Formula  Symmetry  observed  Theory  Formation enthalpy [eV/atom]
AgGa4As3Se2  I-4m2  -  r2SCAN+rVV10  -0.46
TiNbAl2  I4/mmm  -  r²SCAN  -0.44
Ti₃B₄F₂  #164  -  r²SCAN  -1.78
BiScO4  Cmmm  -  r2SCAN+rVV10  -2.20
BeCoRhO₄  #62  -  HSE06  -1.67
LaPd₅In₂  #139  -  r²SCAN  -0.68
Zr6Ni16Si7  Fm-3m  -  r²SCAN  -0.79
Al₇IrW₁₂O₄₈  #1  -  r²SCAN  -2.49
Ca3Mg8Rh4  Fm-3m  -  r²SCAN  -0.37
ZrBr₃  #70  ZrBr3 (phase not stated): formation enthalpy -631.8 kJ/mol, or -1.637 eV/atom  r2SCAN+rVV10  -1.56
Na2Si2O5  Pccn  Na2Si2O5 (phase not stated): formation enthalpy -2470.1 kJ/mol (298.15 K, solution calorimetry)  r²SCAN  -2.71
Mg3In4N6  P-3m1  -  r²SCAN  -0.34
Ho₂ReB₆  #55  -  r²SCAN  -0.72
CsNdSe₂  #166  -  r2SCAN+rVV10  -2.03
Ca₃TeSeS  #156  -  r2SCAN+rVV10  -2.21
Ca₃N₂  #12  Ca3N2 (Ia-3): formation enthalpy -431 kJ/mol (298 K, Barin thermochemical tables)  r²SCAN  -0.92